[vdW-DF-C09] TiO2-II (Pbcn), +1% uniaxial strain along [001]: atomic volume = 10.2 Å3/atom [measured: unstrained TiO2 (P42/mnm): volume = 10.41 Å³/atom (diffraction)]
[PBE+D3(BJ)] VSnS4 (P3m1): E_form = -0.65 eV per atom